Simulation summary

ilmenite-type CoTiO3(0001) (18.4-Å-thick slab) was studied in GGA-PBEsol, where its workfunction equals 4.8 eV.

Within GGA-PBE, Cu3Au-type MnPt3(111) (8.9-Å-thick slab) is found to have a workfunction of 5.1 eV.

A film, in (111) orientation, of Ni (thickness ≈ 10 Å, Fe substituted for the outermost Ni) was studied in GGA-PBE, where its workfunction equals 5.1 eV.

The (100) surface of LaRhGe3 in I4mm (4.5 Å film) was studied in r²SCAN, where its workfunction equals 4.3 eV.

Within GGA-PBE, a (101) film of WSi2 (about 9 Å thick, with As for the outermost Si) is found to have a workfunction of 4.5 eV.

Within GGA-PBEsol, Ta3Mo3N4(110) in P4mm (8.5-Å-thick slab) is found to have a workfunction of 3.6 eV.

Within r²SCAN, a film, in (100) orientation, of ThPd2Si2 (thickness ≈ 10 Å, Ni substituted for the outermost Pd) is found to have a workfunction of 3.9 eV.

Within GGA-PBEsol, Li2RhGa(110) in F-43m (8.4-Å-thick slab) is found to have a workfunction of 3.7 eV.

A (11-20) film of TiO (about 8 Å thick, with Sn for the outermost Ti) was studied in GGA-PBE, where its workfunction equals 3.7 eV.

A film, in (010) orientation, of ordered Sc0.5In0.5N (~8 Å slab cut parallel to {110} of the cubic parent structure, with Y occupying the outermost Sc sites) was studied in GGA-PBEsol, where its workfunction equals 3.7 eV.

GaAlSbBi(11-20) in R3m (6.7-Å-thick slab) was studied in GGA-PBEsol, where its workfunction equals 4.6 eV.

Within PBE+D3, I substituting for S (6-fold site) in a sheet of Sb2S3 (under -0.5% of biaxial strain in its plane, 16.7% I) (remark: doubtful) is found to have a workfunction of 5.0 eV.

Within GGA-PBE, CoNiSi4(100) in Pmmn (5.7-Å-thick slab) is found to have a workfunction of 4.9 eV.

A sheet of graphite (C) in P63/mmc (3 layers) was studied in r2SCAN+rVV10, where its workfunction equals 4.3 eV. Experimentally, C (graphene, P63/mmc) has a work function of 4.39 eV (monolayer, threshold X-PEEM).

A (010) film of FeB4 (about 8 Å thick, with C for the outermost B) was studied in GGA-PBEsol (remark: doubtful), where its workfunction equals 5.7 eV.

MnFeB2(100) in Pmn2_1 (5.9-Å-thick slab) was studied in GGA-PBEsol, where its workfunction equals 4.8 eV.